Simulation summary

manganese indium nitride (Mn7InN2) [P4/mmm, no. 123]
functional: PBEsol
remark: doubtful
lattice constant a: 3.742 Å
lattice constant c: 7.675 Å
density: 8.148 g/cm³
mean distance to the nearest neighbour: 2.031 Å

barium scandium rhodium oxide (BaScRhO6) [P-31c, no. 163], -3% (0001) biaxial strain
functional: r2SCAN
lattice constant a: 5.183 Å
lattice constant c: 11.72 Å
density: 4.642 g/cm³
mean distance to the nearest neighbour: 1.998 Å
shortest distance from Rh to its first shell of neighbours: 1.895 Å
longest distance from Rh to its first shell of neighbours: 1.895 Å

CHgN2 [P2_1/c, no. 14], P = 4 GPa
functional: r2SCAN+rVV10
lattice constant a: 5.505 Å
lattice constant b: 7.042 Å
lattice constant c: 6.276 Å
density: 7.316 g/cm³
mean distance to the nearest neighbour: 1.436 Å
shortest distance from Hg to its first shell of neighbours: 2.090 Å
observed: CHgN2 (P21/c): a = 5.552 Å (diffraction by Liu et al., on the paper's own axes)

AuCClSe [Cmcm, no. 63], -1% (010) biaxial strain
functional: HSE06+D3
lattice constant a: 4.110 Å
lattice constant b: 17.22 Å
lattice constant c: 6.565 Å
density: 4.623 g/cm³
mean distance to the nearest neighbour: 1.856 Å
shortest distance from Au to its first shell of neighbours: 1.883 Å

barium tin telluride (Ba2SnTe3) [C2/c, no. 15], +0.75% (001) biaxial strain
functional: HSE06
lattice constant a: 15.42 Å
lattice constant b: 7.006 Å
lattice constant c: 9.615 Å
density: 5.229 g/cm³
mean distance to the nearest neighbour: 3.242 Å
shortest distance from Ba to its first shell of neighbours: 3.461 Å

GeNi6Sc4Si [P-3m1, no. 164], uniaxial strain ε = +0.8% along [11-20]
functional: r2SCAN
lattice constant a: 4.987 Å
lattice constant c: 7.730 Å
density: 6.281 g/cm³
mean distance to the nearest neighbour: 2.523 Å
shortest distance from Ge to its first shell of neighbours: 2.453 Å
longest distance from Ge to its first shell of neighbours: 2.458 Å

Al2AsGe2PSr4 [Pm, no. 6]
functional: r2SCAN
lattice constant a: 7.612 Å
lattice constant b: 4.271 Å
lattice constant c: 9.445 Å
density: 3.714 g/cm³
mean distance to the nearest neighbour: 2.634 Å
β of the conventional cell: 107.3 °

AsB4BiSb2 [Amm2, no. 38], -1.6% (001) biaxial strain
functional: HSE06
lattice constant a: 3.602 Å
lattice constant b: 7.210 Å
lattice constant c: 10.44 Å
density: 6.988 g/cm³
mean distance to the nearest neighbour: 2.160 Å
shortest distance from As to its first shell of neighbours: 2.099 Å

In2SnGeGa2Se6 [Amm2], +1.5% biaxial strain in the (001) plane
functional: r2SCAN
lattice constant a: 5.779 Å
lattice constant b: 5.772 Å
lattice constant c: 17.34 Å
density: 5.939 g/cm³
mean distance to the nearest neighbour: 2.789 Å
shortest distance from In to its first shell of neighbours: 2.878 Å

calcium lanthanum indium sulfide (Ca2LaInS4) [P2/m, no. 10], +1.2% (001) biaxial strain
functional: r2SCAN
lattice constant a: 7.217 Å
lattice constant b: 4.209 Å
lattice constant c: 7.208 Å
density: 3.700 g/cm³
mean distance to the nearest neighbour: 2.883 Å
shortest distance from In to its first shell of neighbours: 3.040 Å

titanium niobium carbide (TiNb4C4) [I4/m, no. 87]
functional: r2SCAN
lattice constant a: 7.019 Å
lattice constant c: 4.483 Å
density: 7.029 g/cm³
mean distance to the nearest neighbour: 2.094 Å
shortest distance from C to its first shell of neighbours: 2.083 Å
longest distance from C to its first shell of neighbours: 2.325 Å

C6Nb3Si2W [P3m1, no. 156]
functional: r2SCAN
lattice constant a: 3.235 Å
lattice constant c: 16.82 Å
density: 6.432 g/cm³
mean distance to the nearest neighbour: 1.986 Å

Fe-Rh-Au-Ga compound FeRh4AuGa2 [P4/mmm, no. 123], -1.5% (001) biaxial strain
functional: PBEsol
lattice constant a: 3.995 Å
lattice constant c: 6.890 Å
density: 12.14 g/cm³
mean distance to the nearest neighbour: 2.597 Å
shortest distance from Au to its first shell of neighbours: 2.724 Å
longest distance from Au to its first shell of neighbours: 2.825 Å

Ac2O3 [P-3m1], -3% biaxial strain in the (0001) plane
functional: HSE06
lattice constant a: 3.954 Å
lattice constant c: 6.545 Å
density: 9.406 g/cm³
mean distance to the nearest neighbour: 2.481 Å
shortest distance from O to its first shell of neighbours: 2.402 Å
longest distance from O to its first shell of neighbours: 2.798 Å
observed: unstrained Ac2O3 (hexagonal La2O3 type, P-3m1): a = 4.07, c = 6.29 Å (X-ray diffraction), density = 9.19 g/cm³ (X-ray diffraction)

C22F14 [C2/m, no. 12], P = 4 GPa
functional: HSE06+D3
lattice constant a: 8.557 Å
lattice constant b: 7.336 Å
lattice constant c: 12.57 Å
density: 2.294 g/cm³
mean distance to the nearest neighbour: 1.321 Å
shortest distance from C to its first shell of neighbours: 1.201 Å
observed: C22F14 (C2/m): a = 8.956, b = 7.671, c = 13.26 Å (X-ray diffraction, on the paper's own axes)

La-Rh-Ag-In compound La4RhAg2In [R-3m, no. 166]
functional: r2SCAN
lattice constant a: 5.388 Å
lattice constant c: 25.84 Å
density: 7.583 g/cm³
mean distance to the nearest neighbour: 3.092 Å

hafnium molybdenum nitride (HfMoN2) [P-6m2, no. 187], P = 12 GPa
functional: r2SCAN
lattice constant a: 3.111 Å
lattice constant c: 10.14 Å
density: 11.82 g/cm³
mean distance to the nearest neighbour: 2.167 Å
shortest distance from Mo to its first shell of neighbours: 2.171 Å
longest distance from Mo to its first shell of neighbours: 2.211 Å

Sc3S2 [R-3m], -1.5% biaxial strain in the (10-10) plane
functional: r2SCAN
lattice constant a: 3.612 Å
lattice constant c: 25.97 Å
density: 3.425 g/cm³
mean distance to the nearest neighbour: 2.572 Å
shortest distance from Sc to its first shell of neighbours: 2.567 Å
longest distance from Sc to its first shell of neighbours: 2.588 Å

zinc indium selenide (ZnIn2Se4) [R3m, no. 160], +1% (0001) biaxial strain
functional: HSE06+D3
lattice constant a: 4.084 Å
lattice constant c: 38.70 Å
density: 5.444 g/cm³
mean distance to the nearest neighbour: 2.569 Å
shortest distance from Se to its first shell of neighbours: 2.432 Å
longest distance from Se to its first shell of neighbours: 2.837 Å
observed: unstrained ZnIn2Se4 (defect chalcopyrite, I-4): density = 5.44 g/cm³

Hf-Ti-Zn-Al compound HfTi2Zn2Al2 [C2/m, no. 12]
functional: r2SCAN
lattice constant a: 8.366 Å
lattice constant b: 5.838 Å
lattice constant c: 9.559 Å
density: 6.691 g/cm³
mean distance to the nearest neighbour: 2.661 Å
β of the conventional cell: 102.6 °

BeS3TeZn3 [R3m, no. 160], Cm atomic arrangement with 50% mixed pairs
functional: r2SCAN
lattice constant a: 7.708 Å
lattice constant c: 9.422 Å
density: 4.399 g/cm³
mean distance to the nearest neighbour: 2.266 Å

C6H16O14 [P-1, no. 2]
functional: rVV10
lattice constant a: 6.135 Å
lattice constant b: 6.936 Å
lattice constant c: 7.297 Å
density: 1.955 g/cm³
mean distance to the nearest neighbour: 1.063 Å
shortest distance from H to its first shell of neighbours: 0.984 Å

HfZrPdS6 [P1], -1% biaxial strain in the (010) plane
functional: HSE06+D3
lattice constant a: 3.391 Å
lattice constant b: 6.086 Å
lattice constant c: 9.788 Å
density: 5.011 g/cm³
mean distance to the nearest neighbour: 2.314 Å
shortest distance from Pd to its first shell of neighbours: 2.322 Å

strontium ruthenium oxide (SrRu2O6) [P-31m, no. 162], +0.75% (11-20) biaxial strain
functional: r2SCAN
lattice constant a: 5.287 Å
lattice constant c: 5.155 Å
density: 5.172 g/cm³
mean distance to the nearest neighbour: 1.999 Å
shortest distance from Ru to its first shell of neighbours: 1.928 Å
longest distance from Ru to its first shell of neighbours: 1.936 Å
observed: unstrained SrRu2O6 (P-31m): a = 5.204, c = 5.234 Å (295 K, X-ray powder diffraction)

gray As
functional: r2SCAN+D3(BJ)
lattice constant a: 3.757 Å
lattice constant c: 10.62 Å
density: 5.753 g/cm³
mean distance to the nearest neighbour: 2.512 Å
shortest distance from As to its first shell of neighbours: 2.512 Å
longest distance from As to its first shell of neighbours: 2.512 Å
observed: a = 3.76, c = 10.548 Å (α (metallic, rhombohedral), 299 K), density = 5.778 g/cm³ (α, rhombohedral)

S3Se2TeZr3 [P3m1, no. 156], -1.6% (0001) biaxial strain
functional: r2SCAN+D3(BJ)
lattice constant a: 3.690 Å
lattice constant c: 18.54 Å
density: 4.979 g/cm³
mean distance to the nearest neighbour: 2.630 Å
shortest distance from Se to its first shell of neighbours: 2.644 Å
longest distance from Se to its first shell of neighbours: 2.687 Å

Ge2Si3Sn2 [R3m, no. 160]
functional: r2SCAN
lattice constant a: 4.123 Å
lattice constant c: 70.80 Å
density: 4.464 g/cm³
mean distance to the nearest neighbour: 2.459 Å
shortest distance from Ge to its first shell of neighbours: 2.383 Å
longest distance from Ge to its first shell of neighbours: 2.634 Å

CSe2 [P4_2/mnm, no. 136], P = 0.5 GPa
functional: HSE06+D3
lattice constant a: 5.512 Å
lattice constant c: 6.209 Å
density: 2.992 g/cm³
mean distance to the nearest neighbour: 1.684 Å
shortest distance from Se to its first shell of neighbours: 1.684 Å
longest distance from Se to its first shell of neighbours: 1.684 Å

Ti2Ga [Cmcm]
functional: r2SCAN
lattice constant a: 3.034 Å
lattice constant b: 13.97 Å
lattice constant c: 4.562 Å
density: 5.684 g/cm³
mean distance to the nearest neighbour: 2.727 Å
shortest distance from Ti to its first shell of neighbours: 2.705 Å

Ti-Nb-Co-Al compound Ti2NbCo8Al [Fmmm, no. 69]
functional: r2SCAN
lattice constant a: 6.900 Å
lattice constant b: 7.315 Å
lattice constant c: 22.20 Å
density: 8.147 g/cm³
mean distance to the nearest neighbour: 2.474 Å
shortest distance from Nb to its first shell of neighbours: 2.448 Å

niobium cobalt nickel silicide (Nb3CoNi2Si3) [P3m1, no. 156], -0.5% (0001) biaxial strain
functional: r2SCAN
lattice constant a: 3.798 Å
lattice constant c: 10.71 Å
density: 6.693 g/cm³
mean distance to the nearest neighbour: 2.364 Å
shortest distance from Co to its first shell of neighbours: 2.316 Å
longest distance from Co to its first shell of neighbours: 2.486 Å

barium copper arsenide (BaCu4As2) [R-3m, no. 166], +0.8% (0001) biaxial strain
functional: r2SCAN
lattice constant a: 4.224 Å
lattice constant c: 24.60 Å
density: 7.093 g/cm³
mean distance to the nearest neighbour: 2.570 Å
shortest distance from Cu to its first shell of neighbours: 2.426 Å
longest distance from Cu to its first shell of neighbours: 3.107 Å
observed: unstrained BaCu4As2 (R-3m): a = 4.234, c = 24.475 Å (diffraction)